Calculations on C1 Hf4 O1 Si2 in P-3m1, trigonal with hybrid DFT (HSE06) (remark: without LO-TO splitting) yield a maximum zone-center phonon frequency (no LO-TO splitting) of 630 cm⁻¹.

Calculations on the zirconium silver germanide ZrAgGe2 in P4/nmm, tetragonal with DFT (LDA) yield a cell volume per atom of 17.2 A^3/atom.

Calculations on C6H9FO4 in P212121, orthorhombic (at p = 6 GPa) with evGW@r2SCAN yield a calculated bandgap of 8.46 eV.

Calculations on Ta2Nb2Ru5 in Immm with optB88-vdW yield a mean density of states in a window of roughly ±0.2 eV centred on E_F of 0.833 states/eV per atom.

Calculations on half-Heusler TiPtGe in F-43m with PET-OMat-S (machine-learned potential) yield a cell volume per atom of 17.9 A^3/atom.

With PET-OMat-S (machine-learned potential), we obtain for MAX-phase Ti2AlN (uniaxial strain ε = -0.8% along [0001]) a cell volume per atom of 13.2 A^3/atom.

With DFT-PBEsol, we obtain for HfCo8 intermetallic in I4/mmm, tetragonal (FM ordering) a cell volume per atom of 11.3 A^3/atom.

With DFT (r2SCAN), we obtain for the calcium silver phosphide CaAg4P2 in Cmmm, orthorhombic a mean density of states in a window of roughly ±0.2 eV centred on E_F of 0.243 states/eV per atom.

Experiment gives SrMoO4 (scheelite, I41/a) at ambient pressure a refractive index of 1.94 (single crystal). With HSE06+BSE, we obtain for scheelite-type SrMoO4 (at p = 8 GPa) a binding energy of the first direct exciton of 1.561 eV, a spectral position of the lowest-energy bright exciton of 4.056 eV and a BSE refractive index at 589 nm of 2.019.

With PET-OMat-S (machine-learned potential), we obtain for Mn2PtPd intermetallic in Pmmm, orthorhombic (remark: not the ground state) a cell volume per atom of 15.1 A^3/atom.

With HISS, we obtain for As1 La2 Se1 in Fmmm, orthorhombic a mean density of states in a window of roughly ±0.4 eV centred on E_F of 0.324 states/eV per atom.

With PBEsol+DMFT, we obtain for B2 Co1 O6 Pb1 in R-3, rhombohedral a largest long-lived d-shell local moment in the paramagnetic state of 2.841 μ_B and a largest equal-time local magnetic moment of any d shell of 2.871 μ_B.

With WC, we obtain for the calcium manganese oxide Ca2MnO3 in Immm, orthorhombic ([010] axis strained by +3.6%, remaining dimensions unchanged) a magnetic moment per atom of 0.00 μB per atom.

Calculations on Co3SiGe2 in P-3m1 with DFT-PBEsol yield a mean density of states in a window of roughly ±0.2 eV centred on E_F of 0.889 states/eV per atom, a spin polarization near the Fermi level of -56.37 %, a maximum spin magnetic moment on a single atom of 0.627 μ_B, a spin-orbit-induced magnetic anisotropy energy (positive for an easy axis) of -0.003 meV per atom, a K_MCA (> 0 for an easy axis) of -0.048 MJ/m³ and an element-resolved orbital moment for the most magnetic element of 0.023 μ_B.

Calculations on B1 Ga1 Sb2 Si4 in I-4, tetragonal with WC yield a mean density of states in a window of roughly ±0.2 eV centred on E_F of 0.069 states/eV per atom.

Calculations on Ba1 Ca1 P2 Se3 Te3 in P1, triclinic with PET-MAD-S 1.6+D3(BJ) (machine-learned potential) yield a Voigt–Reuss–Hill shear modulus of 8.94 GPa, a Young's modulus E in the Hill approximation of 24.07 GPa and a Poisson's ratio from the Hill-averaged bulk and shear moduli of 0.345.

With DFT (r2SCAN), we obtain for Sr2IrPt3Tl4 intermetallic in P-4m2, tetragonal a cell volume per atom of 24.0 A^3/atom.

Calculations on the tantalum tungsten vanadium selenide TaWV2Se8 in Imm2, orthorhombic (FM ordering) with rVV10 yield a magnetic moment per atom of 0.16 μB per atom.

With MACE-MPA-0 (machine-learned potential), we obtain for As4 Ge1 Mg1 Si1 Zn1 in I-4, tetragonal (uniaxial strain ε = -1.2% along [110]) an E_strain of 0.753 meV per atom and a uniaxial stress (tension positive) of -0.840 GPa.

Experiment gives unstrained ZrN (Fm-3m) a Poisson's ratio of 0.25 and a Debye temperature of 515 K (calorimetric, heat capacity). Calculations on the zirconium nitride ZrN in P-62m, hexagonal (cell parameters taken from ZrO) with DFT (r2SCAN) yield a single-crystal elastic constant C33 of 483.6 GPa, a single-crystal elastic constant C44 of 125.2 GPa, a Poisson's ratio from the Hill-averaged bulk and shear moduli of 0.319, a polycrystalline P-wave velocity of 7.262 km s⁻¹, a polycrystalline transverse sound velocity of 3.744 km s⁻¹ and a Θ_D (elastic) of 532.4 K.

Calculations on the zinc indium selenide ZnIn2Se4 in R3m, rhombohedral (+2% biaxial strain parallel to (0001)) with rev-vdW-DF2 yield an E_strain of 5.877 meV per atom and an average in-plane stress (σ_xx + σ_yy)/2 (tensile > 0) of 1.757 GPa.

With PET-MAD-S 1.6 (machine-learned potential), we obtain for the magnesium cadmium zinc telluride MgCd2ZnTe4 in P-42m, tetragonal a Voigt–Reuss–Hill shear modulus of 15.94 GPa, a Young's modulus E in the Hill approximation of 42.19 GPa, a single-crystal elastic constant C11 of 53.04 GPa, a single-crystal elastic constant C12 of 33.02 GPa, a single-crystal elastic constant C13 of 33.43 GPa and a single-crystal elastic constant C33 of 53.00 GPa.

Calculations on BaSiAs2O8 in C2/m with DFT-PBEsol yield a cell volume per atom of 13.4 A^3/atom.

With SevenNet-l3i5 (machine-learned potential), we obtain for Y2Pt4In3 intermetallic in P-3m1, trigonal (remark: doubtful: it relaxed to a cell whose proportions differ from the given one's by over 8%) a lowest Γ-point phonon frequency excluding acoustic modes (imaginary reported as negative) of -40.10 cm⁻¹.

Calculations on Ti4AuAl3 intermetallic in P4/mmm, tetragonal with DFT-PBEsol (remark: without LO-TO splitting) yield a maximum zone-center phonon frequency (no LO-TO splitting) of 318 cm⁻¹.

Calculations on the osmium aluminum oxide OsAlO4 in P21/c, monoclinic with DFT-PBEsol yield a mean density of states in a window of roughly ±0.4 eV centred on E_F of 0.530 states/eV per atom, a spin polarization near the Fermi level of -17.48 % and a maximum spin magnetic moment on a single atom of 0.462 μ_B.

Calculations on the tantalum cobalt selenide TaCoSe5 in Cmcm, orthorhombic with rVV10 yield a cell volume per atom of 21.7 A^3/atom.

With PBEsol+D3, we obtain for the cadmium zinc oxide CdZnO2 in P3m1, trigonal ([1-100] axis strained by +1%, remaining dimensions unchanged) a calculated bandgap of 0.00 eV.

Measurements on unstrained ZnSe (F-43m) find an electron mass of 0.13 m_e. Calculations on wurtzite ZnSe (uniaxial strain ε = -0.75% along [1-100]) with MGGAC yield an effective mass of electrons of 0.17 mₑ.

With rev-vdW-DF2, we obtain for the iron oxide FeO4 in C2/c, monoclinic (at p = 1.5 GPa) (remark: doubtful: two programs disagree under rev-vdW-DF2) a cell volume per atom of 12.2 A^3/atom.

When C1 Cl1 N1 (Pmmn) at ambient pressure is measured, the volume is 21.63 Å³/atom (diffraction). With PET-OMAD-S+D3(BJ) (machine-learned potential), we obtain for C1 Cl1 N1 in I4mm, tetragonal (at p = 1.5 GPa) a cell volume per atom of 19.3 A^3/atom.

Calculations on Pb1 S1 Se1 Zn1 in R-3m, rhombohedral with PET-MAD-S 1.6 (machine-learned potential) yield a cell volume per atom of 22.3 A^3/atom.